DFT results

We ran HSE06@PBE on Na3CaBiSe4 [P-43m] and found that its computed bandgap energy is 2.51 eV. When orthorhombic sodium nickel arsenide (Na₂NiAs₂) [Cmcm] is calculated with DFT (LDA), the calculated density is 4.359 g cm⁻³, the average nearest-neighbor distance is 2.582 Å, the a is 5.775 Å, the lattice parameter b is 13.06 Å, the c-axis length is 5.141 Å and the average distance from the Na site to its first coordination shell is 3.245 Å. We ran WC on palladium (Pd) and found that its V/N is 14.7 A^3/atom. When it is measured, the volume is 14.75 Å³/atom (diffraction). When CdI2-type platinum diselenide is calculated with DFT (LDA), the V/N is 19.2 A^3/atom. Experiment gives it a volume of 20.18 Å³/atom (diffraction). We ran DFT-PBEsol on rhombohedral intermetallic RhCo [R3̄m] (+1.6% strain applied along the [0001] axis) and found that its a is 2.597 Å, its c-axis length is 12.68 Å, its calculated density is 10.89 g cm⁻³, its average nearest-neighbor distance is 2.591 Å, its minimum distance from Co to its nearest neighbors is 2.591 Å and its first-shell Co bond distance (max.) is 2.597 Å. When rhombohedral scandium aluminate (ScAlO₃) [R3c] (at 4 gigapascals) is calculated with DFT-PBEsol, the V/N is 9.5 A^3/atom. As measured, ScAlO3 (Pnma) at ambient pressure has a volume of 9.30 Å³/atom (diffraction). We ran DFT-PBE on orthorhombic Tl₂PbSnICl₅ [Pmmm] and found that its computed minimum direct band gap is 1.054 eV. We ran DFT (LDA) on cubic Si₄GeC₃ [P4̄3m] (remark: without LO-TO splitting) and found that its highest phonon wavenumber at q = 0 (without LO–TO splitting) is 662 cm-1. We ran SevenNet-l3i5 (machine-learned potential) on hexagonal germanium dioxide (GeO₂) [P6₃/mmc] and found that its V/N is 21.3 A^3/atom. Experiment gives GeO2 (P42/mnm) a volume of 9.23 Å³/atom (diffraction). We ran PET-OMAD-S (machine-learned potential) on hexagonal-diamond germanium ([11̄00]–[0001] shear strain: +3%) (remark: without LO-TO splitting) and found that its highest phonon wavenumber at q = 0 (without LO–TO splitting) is 285 cm-1. In the lab, unstrained Ge (4-layer polytype, P63/mmc) shows a highest zone-centre phonon of 299 cm⁻¹ (powder, Raman). When Mg2SnSiN4 [C2] (at 8 GPa) is calculated with DFT-PBE, the V/N is 11.8 A^3/atom. We ran DFT-PBE on monoclinic scandium gallium aluminum antimonide (ScGaAl₂Sb₄) [Cm] and found that its harmonic mean of the directional hole effective masses is 0.358 m_e.